Computed values

DFT-PBEsol run on Si2GeN4 (P21/m), -1.2% isotropic strain within the (100) plane finished: hole mass (harmonic mean over directions) = 1.193 m_e, energy relative to the unstrained cell = 4.533 meV/atom, mean in-plane stress, positive in tension = -5.424 GPa
DFT-PBE run on ScAlGa2N4 (R3m), +1.6% biaxial strain in the (0001) plane, other dimensions held finished: lowest optical phonon at the zone centre (negative if imaginary) = 97.25 cm⁻¹, mean electronic relative permittivity = 8.533, long-wavelength refractive index (mean over directions) = 2.921, birefringence (extraordinary less ordinary index) = -0.064
DFT-PBE run on TiSeTe (P-6m2) finished: density of states within about 0.2 eV of the Fermi level = 0.498 states/eV per atom
DFT-r2SCAN run on AlN (F-43m), +1% biaxial strain in the (111) plane finished: calculated smallest direct gap = 4.611 eV [experiment: AlN (F-43m): smallest direct gap 5.93 eV (film, spectroscopic ellipsometry)]
SevenNet-0 (machine-learned potential) run on rubidium cadmium bromide (RbCdBr3) (P63mc) finished: energy relative to the Pm-3m structure = -25.87 meV/atom
rev-vdW-DF2 run on ReTe2 (Pa-3) finished: volume = 23.3 Å³ per atom
optB88-vdW run on lead selenide (PbSe), two-dimensional structure, +1.2% in-plane biaxial strain finished: lowest optical phonon at the zone centre (negative if imaginary) = -33.34 cm⁻¹
PET-OMat-S (machine-learned potential) run on delafossite InCuO2 finished: volume = 14.2 Å³ per atom [experiment: volume 13.60 Å³/atom (diffraction)]
Vashishta (force field) run on 21R-silicon carbide (R3m) finished: energy relative to the P63mc structure = -2.59 meV/atom
PET-OMAD-S (machine-learned potential) run on Ga2TeSe, two-dimensional structure finished: mean in-plane Young's modulus of the sheet = 59.54 N/m
RPBE+D3 run on Li2AuAgSn2 (P-6m2), -2% isotropic strain within the (0001) plane finished: density of states within about 0.2 eV of the Fermi level = 0.272 states/eV per atom, energy relative to the unstrained cell = 8.718 meV/atom, mean in-plane stress, positive in tension = -3.644 GPa
RPBE run on Zn2PBr, two-dimensional structure (remark: doubtful) finished: electron affinity = 3.67 eV